Calculated properties

According to vdW-DF-cx, a (100)-oriented PbPd2Y2 surface (P4/mbm) (film thickness 3.9 Å) has a WF of 3.2 eV.
According to PBE, a slab model of the (10-10) surface of CrTe (thickness ≈ 10 Å) has a density of electronic states g(E) within roughly 0.2 eV on either side of the Fermi level of 0.574 states/eV per atom, a spin polarisation in the vicinity of the Fermi level of 33.00 % and a maximum site-projected spin moment of 3.328 μ_B.
At the AM05 level, the neutral chlorine vacancy in rock-salt NaCl (Fm-3m) (32-atom supercell, Na-rich conditions) (remark: doubtful: it includes the strain energy of another functional's geometry) shows a ΔEf of 0.8 eV.
According to r²SCAN+D3(BJ), Al4Ga2As3Sb3 (Pm) has a computed band gap of 0.8 eV.
At the PET-OMat-S (machine-learned potential) level, SiC (C2/m) shows a cell volume per atom of 11 Å^3/atom. Experiment gives SiC (R3m) a volume of 10.35 Å³/atom (diffraction).
At the HSE06 level, a neutral K vacancy in CsKBrI (Pmm2) (under +1% of biaxial strain in the (100) plane (on the ordered crystal's own axes), 32-atom cell) shows a computed maximum gap around the Fermi energy of 4.999 eV and a maximum site-projected spin moment of 0.117 μ_B.
At the HSE06 level, the (11-20) surface of wurtzite AlAs (P63mc) (10.1 Å film) shows a computed minimum vertical band gap of 2.484 eV. In experiments on bulk AlAs (F-43m), the smallest direct gap is 3.13 eV (Γ point).
According to PBEsol, a neutral nitrogen interstitial in ordered CoGe0.25Si0.75 (R3) (32-atom simulation cell) (remark: doubtful) has a largest atomic shift in the host crystal of 0.321 angstrom.
According to PBEsol, a (11-20)-oriented AlInO3 surface (R3c) (film thickness 10.3 Å) has an ionization potential of 6.6 eV.
At the HSE06@PBE level, a (100)-oriented ZnO surface (P4_2/mnm) (film thickness 5.6 Å) shows an ionization potential of 7.0 eV. Experiment gives ZnO (P63mc) an ionisation energy of 7.82 eV (photothreshold).
According to LAK, ReW3S6Se2 (P3m1) (remark: doubtful: it includes the strain energy of another functional's geometry) has a formation energy of -0.6 eV per atom.
According to r2SCAN, MgCdAl3InS8 (R3m) has a density of 3.485 g cm⁻³, an average nearest-neighbor distance of 2.450 angstrom, a lattice parameter a of 7.292 angstrom, a lattice parameter c of 18.28 angstrom, a mean nearest-neighbour (NN) distance of indium for a coordination number of 6 of 2.593 angstrom and a mean nearest-neighbour (NN) distance of aluminum for a coordination number of 6 of 2.443 angstrom.
At the r2SCAN level, ordered Ga0.8Al0.2As (Imm2) shows a cell volume per atom of 23 Å^3/atom.
According to PBEsol, the (010) surface of Ta2W3Mo (Cmm2) (9.1 Å film) has a surface energy σ of 3.1 J m⁻².
At the PBEsol level, a (0001)-oriented alpha-quartz SiO2 surface (P3_221) (film thickness 7.3 Å) shows an ionization potential of 8.5 eV. Experiment gives SiO2 (amorphous) an ionisation energy of 9.4 eV.
According to PBE+D3(BJ), the neutral phosphorus vacancy in AlPS2Se2 (P-4) (24-atom simulation cell) has an average outward displacement of the defect's nearest neighbors of -0.367 angstrom and a largest atomic shift in the host crystal of 0.753 angstrom.